{"compound": "PbCd3SeTe3", "space_group": "Pmm2", "system": "+1% isotropic strain within the (001) plane", "method": "r2SCAN", "calculated bandgap energy [eV]": 1.35}
{"compound": "Co5Si3", "space_group": "Cmmm", "method": "v2-sregTM", "calculated bandgap energy [eV]": 0.00}
{"compound": "antiperovskite Ca3SnO", "space_group": "Pm-3m", "system": "+0.75% uniaxial strain along [111]", "method": "r2SCAN", "remark": "doubtful", "calculated bandgap energy [eV]": 0.16}
{"compound": "Hg3Zn3S4Se2", "space_group": "P3m1", "system": "uniaxial [11-20] strain of -0.75%", "method": "SOGGA11", "calculated bandgap energy [eV]": 0.70}
{"compound": "NbAl3CN3", "space_group": "P3m1", "method": "HSE06", "calculated bandgap energy [eV]": 0.00}
{"compound": "zincblende copper monoiodide", "method": "PBE0", "calculated bandgap energy [eV]": 2.74, "experiment": "band gap = 2.95 eV"}
{"compound": "Cs2AlGaC4O12", "space_group": "P-1", "system": "uniaxial [100] strain of -2%", "method": "RS-DDH", "calculated bandgap energy [eV]": 7.91}
{"compound": "C16H4F6P2Se2", "space_group": "P-1", "method": "r²SCAN+D3(BJ)", "calculated bandgap energy [eV]": 1.52}
{"compound": "RhPd7", "space_group": "Fm-3m", "method": "HSE06", "calculated bandgap energy [eV]": 0.00}
{"compound": "Ta4AlSn", "space_group": "I422", "system": "in the unit cell of Ta4AlGe", "method": "HSE06", "calculated bandgap energy [eV]": 0.00}
{"compound": "SrBi2O6", "space_group": "P-31m", "system": "+3% uniaxial strain along [11-20]", "method": "DD-r²SCANH", "calculated bandgap energy [eV]": 3.28, "experiment": "unstrained SrBi2O6 (P-31m): optical gap = 2.0 eV (diffuse reflectance)"}
{"compound": "Ga3Al2P2Sb3", "space_group": "I-4m2", "method": "r2SCAN", "calculated bandgap energy [eV]": 0.56}